Computed values

PBE run on CuZn5O6 in P31m (remark: doubtful) finished: average DOS within approximately ±0.4 eV of the Fermi level = 0.330 states/eV per atom, spin polarisation near the Fermi level = -74.95 %
PBE run on Eu2CrMnAs4 in Imm2 finished: density ρ = 7.086 g/cm3, mean nearest-neighbor separation = 2.729 Å, lattice parameter a = 3.949 Å, cell length b = 3.975 Å, cell parameter along the c axis = 21.22 Å, average first-shell bond length around the As site = 2.803 Å
optB88-vdW run on 1T-HfSe2 in P-3m1, -1.5% biaxial strain in the (0001) plane finished: frequency of the lowest Γ-point optical mode (negative values denote imaginary frequencies) = 89.57 cm^-1
PET-OMat-S (machine-learned potential) run on AgIn4AuSn4 in C2 finished: formation energy = -0.1 eV/atom
PET-OMAD-S (machine-learned potential) run on ZnSiN2 in P3m1, +3.6% biaxial strain in the (0001) plane, other dimensions held finished: strain energy = 36.12 meV/atom, mean in-plane stress σ∥ (positive = tensile) = 14.37 GPa
rev-vdW-DF2 run on WMoTe4 in P-3m1 finished: V/N = 25 Å³/atom
r²SCAN run on Na2ZnCrF7 in Imma finished: highest spin moment of any atom = 2.880 Bohr magnetons
r²SCAN+D3(BJ) run on WMoS2Se2 in Pm, -3% biaxial strain in the (001) plane finished: direction-averaged hole mass mh (harmonic mean) = 0.967 m0, strain energy = 30.49 meV/atom, mean in-plane stress σ∥ (positive = tensile) = -8.769 GPa
LDA run on LaScO3 in P3m1 finished: calculated minimum direct band gap = 3.552 eV; vs expt.: LaScO3 (Pnma): band gap 6.0 eV (onset of optical conductivity)
PBE run on SnSiO4 in F-43m finished: formation energy = -1.9 eV/atom
MACE-MPA-0 (machine-learned potential) run on B2 FeAl, +2% biaxial strain in the (110) plane finished: V/N = 12 Å³/atom; vs expt.: unstrained FeAl (Pm-3m): volume 12.32 Å³/atom (diffraction)
PBE run on ZnSiPAs in R3m finished: D(EF) = 0.275 states/eV per atom, mean Fermi speed = 4.448 10⁵ m/s
r²SCAN run on W3Ti2Si4 in C2/m finished: V/N = 14 Å³/atom
HSE06 run on ε-FeSi in P213 (remark: doubtful: the step to a band edge, which was taken from another method's bands, may not hold here) finished: calculated minimum direct band gap = 1.431 eV; vs expt.: smallest direct gap 0.08 eV (single crystal, 4.2 K, infrared reflectivity and THz spectroscopy)
MACE-MPA-0 (machine-learned potential) run on BaSrO2 in R-3m, -4.5% biaxial strain in the (0001) plane finished: strain energy = 39.20 meV/atom, mean in-plane stress σ∥ (positive = tensile) = -7.664 GPa
LDA run on LaAgOS in P3m1 finished: V/N = 21 Å³/atom; vs expt.: LaAgOS (P4/nmm): volume 18.74 Å³/atom (diffraction)
PBE+D3(BJ) run on WReSe4 in P21/m finished: average DOS within approximately ±0.4 eV of the Fermi level = 0.321 states/eV per atom
LDA run on rutile TiO2 in P42/mnm finished: V/N = 10 Å³/atom; vs expt.: volume 10.38 Å³/atom (diffraction)
PBE run on PtNi3Ge4 in P4/mmm (remark: doubtful: it includes the strain energy of another functional's geometry) finished: formation energy = -0.1 eV/atom
GFN1-xTB (tight binding) run on rhombohedral Bi2Se3 in R-3m finished: frequency of the lowest Γ-point optical mode (negative values denote imaginary frequencies) = 46.48 cm^-1
B3LYP run on Zn2SSe in P3m1 finished: calculated minimum direct band gap = 3.046 eV
PBE+D3(BJ) run on BaGa2As2 in P21/c, -1.2% biaxial strain in the (001) plane finished: calculated minimum direct band gap = 1.227 eV
GW (G0W0 from PBE) run on PbI2 in Cmce finished: calculated minimum direct band gap = 3.147 eV; vs expt.: PbI2 (P-3m1): band gap 2.5 eV
PET-OMAD-S+D3(BJ) (machine-learned potential) run on In3GaSe3S in P3m1, +0.8% biaxial strain in the (0001) plane (remark: without LO-TO splitting) finished: highest Γ-point phonon frequency = 280 cm^-1